## La2Au6In (space group Fm-3m, no. 225), constrained to the Sr2Au6In lattice
vdW-DF-cx results
calculated band gap Eg: 0.00 eV

## CoPtNi6Si8 (space group Pm, no. 6)
LDA results
remark: doubtful: it includes the strain energy of another functional's geometry
E_form: -0.63 eV/atom

## CrCu3 (space group I4/mmm, no. 139)
r2SCAN results
remark: not the ground state
volume: 12.5 A^3/atom

## MgLaYAl (space group P-43m)
revTPSS results
remark: doubtful: it includes the strain energy of another functional's geometry
E − E(F-43m ordering): 17.91 meV atom⁻¹

## K2CuTlF6 (space group Fm-3m, no. 225)
PBEsol results
volume: 15.9 A^3/atom

## Mo2V2FeCoGa2 (space group P-4m2, no. 115)
PET-OMat-S (machine-learned potential) results
remark: without LO-TO splitting
ω_max(Γ): 273 1/cm

## Fe3Ir (space group P4/mmm, no. 123)
RPA@PBEsol results
remark: doubtful: it includes the strain energy of another functional's geometry
E_form: -0.12 eV/atom

## LaAlP2O6 (space group R-3m, no. 166)
PBEsol results
volume: 11.4 A^3/atom

## tetragonal GeS2 (space group I-42d)
PBEsol results
ε(0): 9.2

## Ru3Cu7 (space group Cm, no. 8)
PBEsol results
E_form: 0.19 eV/atom

## BaNiPb3 (space group I4mm, no. 107)
r2SCAN results
calculated density: 9.637 g/cm³
mean distance to the closest neighbouring atom: 2.831 Å
lattice parameter a: 5.013 Å
c: 11.21 Å
mean bond length between the Ni site and its 5 nearest neighbours: 2.661 Å

## MgPt2Al (space group P4/mmm, no. 123)
SevenNet-l3i5 (machine-learned potential) results
bulk modulus B0: 148 GPa

## Pd4AuCuSn2 (space group Pmmm, no. 47), ε_biax = -1.5% in the (001) plane
LDA results
density of states within about 0.2 eV of the Fermi energy: 0.570 states/eV per atom
E(ε) − E(0): 3.804 meV atom⁻¹
mean in-plane normal stress in the tension-positive convention: -2.983 GPa

## Mn2AuCuN (space group P4/mmm)
BEEF-vdW results
volume: 13.0 A^3/atom

## YRu2Cd3 (space group P6/mmm, no. 191), at p = 15 GPa
PBEsol results
volume: 17.6 A^3/atom

## SrRuFeP2 (space group I-4m2, no. 119)
SCAN results
density of states within about 0.2 eV of the Fermi energy: 0.423 states/eV per atom

## MoIr3 (space group P63/mmc, no. 194)
MACE-MPA-0 (machine-learned potential) results
volume: 14.5 A^3/atom
measured: volume = 14.29 Å³/atom (diffraction)

## Sc3InGaN5 (space group Imm2, no. 44)
rSCAN results
remark: doubtful: it includes the strain energy of another functional's geometry
E_form: -1.31 eV/atom

## HfGa2-type TiAl2, ε_biax = +0.75% in the (001) plane
r2SCAN results
volume: 15.9 A^3/atom
measured: unstrained TiAl2 (Cmmm): volume = 16.09 Å³/atom (diffraction)

## Zr4FeNiBi2 (space group Pm, no. 6)
PBEsol results
volume: 20.3 A^3/atom

## Co6PtNi2 (space group P-3m1, no. 164)
PET-OMat-S (machine-learned potential) results
remark: without LO-TO splitting
ω_max(Γ): 280 1/cm

## CsCl-type TiRu, ε_[111] = -0.75%, uniaxial
SCAN results
calculated band gap Eg: 0.00 eV
measured: unstrained TiRu (B2, Pm-3m): band gap = 0 eV (a metal, no gap)

## Hf3Ta2TiN6 (space group P3m1, no. 156)
MACE-MPA-0 (machine-learned potential) results
E_form: -1.54 eV/atom

## Na2TlNbO4 (space group I-42m), -1% biaxial strain in the (110) plane
LDA results
hole effective mass mh* harmonically averaged over directions: 1.853 m_0
E(ε) − E(0): 0.480 meV atom⁻¹
mean in-plane normal stress in the tension-positive convention: -0.490 GPa